First-principles data

When Mg substituting for Ti (site 2 of 2) in Ti₄TaV₃C₄ (space group R3m) (1 in 8) is calculated with HSEsol, the D(E) averaged from about 0.4 eV below to about 0.4 eV above E_F is 0.485 states/eV per atom.
When Ir₈Al₇Co (space group Fd3̄m) (far pair) is calculated with PBEsol, the D(E) averaged from about 0.4 eV below to about 0.4 eV above E_F is 0.410 states/eV per atom, the spin polarization near the Fermi level is -31.82 %, the net spin magnetic moment per cell is 4.809 μ_B and the maximum site-projected spin moment is 1.657 μ_B.
When a neutral Ni vacancy in NiAl5 (space group I4/mcm) (48-atom cell) is calculated with HSE06, the D(E) averaged from about 0.4 eV below to about 0.4 eV above E_F is 0.254 states/eV per atom.
When Sr substituting for La in LaAuSi (space group P6̄m2) (1 in 8) is calculated with vdW-DF-cx, the D(E) averaged from about 0.4 eV below to about 0.4 eV above E_F is 0.656 states/eV per atom.
When YAgAl (space group P31m) is calculated with HSE06, the D(E) averaged from about 0.4 eV below to about 0.4 eV above E_F is 0.454 states/eV per atom.
We ran HSE06 on Mg2Pd3As2 (space group C2/m) and found that its D(E) averaged from about 0.4 eV below to about 0.4 eV above E_F is 0.302 states/eV per atom.
When Ga substituting for Au in In₂Au₂Sn (space group P3̄m1) (1 in 12) is calculated with HSE12s, the D(E) averaged from about 0.4 eV below to about 0.4 eV above E_F is 0.374 states/eV per atom.
We ran r²SCAN on Cd substituting for Ru in RuO2 (space group P42/mnm) (6.25% Cd) and found that its D(E) averaged from about 0.4 eV below to about 0.4 eV above E_F is 0.597 states/eV per atom.
When Ti₂Co₂Cu₂GaIn (space group P4̄m2) is calculated with r²SCAN, the D(E) averaged from about 0.4 eV below to about 0.4 eV above E_F is 0.771 states/eV per atom.
When W (space group Pm-3n) is calculated with MGGAC, the D(E) averaged from about 0.4 eV below to about 0.4 eV above E_F is 0.348 states/eV per atom.
We ran HSE06 on B substituting for C (next to 3 Ta and 3 Ti) in TaTi₂C₃ (space group P3̄m1) (1 in 12) and found that its D(E) averaged from about 0.4 eV below to about 0.4 eV above E_F is 0.183 states/eV per atom.
When Mn (space group I4̄3m) is calculated with r2SCAN+rVV10 (remark: doubtful: the run may have ended in a false, metastable or unconverged electronic or spin state), the D(E) averaged from about 0.4 eV below to about 0.4 eV above E_F is 1.052 states/eV per atom, the spin polarization near the Fermi level is -64.24 % and the maximum site-projected spin moment is 4.004 μ_B. In experiments on it, the ordered moment is 1.7 μB (for Mn).